Computed values

r²SCAN predicts that orthorhombic La1 N1 O2 Zr1 in Pmma, #51 has an average volume per atom of 14.4 A^3/atom. revTPSS gives IrPTe in P21/c an average volume per atom of 19.0 A^3/atom. HSE06+D3 gives rhombohedral CH6BF4N3 in R3m, #160 (at 2 GPa) an average volume per atom of 8.2 A^3/atom. Experimentally, CH6BF4N3 (R3m) at ambient pressure has a volume of 9.73 Å³/atom (diffraction). PET-OMAD-S (machine-learned potential) gives orthorhombic Al1 B1 N2 in Pca2_1, #29 (-1.5% biaxial strain in the (001) plane) an average volume per atom of 7.7 A^3/atom. HSE06 predicts that tetragonal Al2 La1 Lu1 O6 in P4/mmm, #123 has an average volume per atom of 10.3 A^3/atom. r²SCAN+D3(BJ) predicts that monoclinic Cl2 O1 Se1 in P2_1/m, #11 (at 1.5 GPa) has an average volume per atom of 22.1 A^3/atom. EAM (force field) gives cubic Pd3 W1 in Pm-3n, #223 an average volume per atom of 16.0 A^3/atom. GAM gives tetragonal C1 Cd1 Mn1 Ti2 in P4/mmm, #123 (remark: doubtful: a missing or small moment may come from starting with too little spin, or none) an average volume per atom of 13.9 A^3/atom. PET-OMat-S (machine-learned potential) gives Ta6VFe in Pmmm an average volume per atom of 16.7 A^3/atom. PET-MAD-S 1.6 (machine-learned potential) predicts that hexagonal Ba1 O3 Ru1 in P6_3mc, #186 (-3% biaxial strain in the (10-10) plane) has an average volume per atom of 14.1 A^3/atom. Experimentally, unstrained Ba1 O3 Ru1 (R-3m) has a volume of 13.78 Å³/atom (diffraction). PET-MAD-S 1.6 (machine-learned potential) predicts that Na5H4F in R-3m (+0.5% biaxial strain in the (0001) plane) has an average volume per atom of 13.3 A^3/atom. MACE-MPA-0 (machine-learned potential) gives orthorhombic Co5 Ge6 Ni1 Zr1 in Cmm2, #35 (-2% biaxial strain in the (010) plane) an average volume per atom of 13.1 A^3/atom.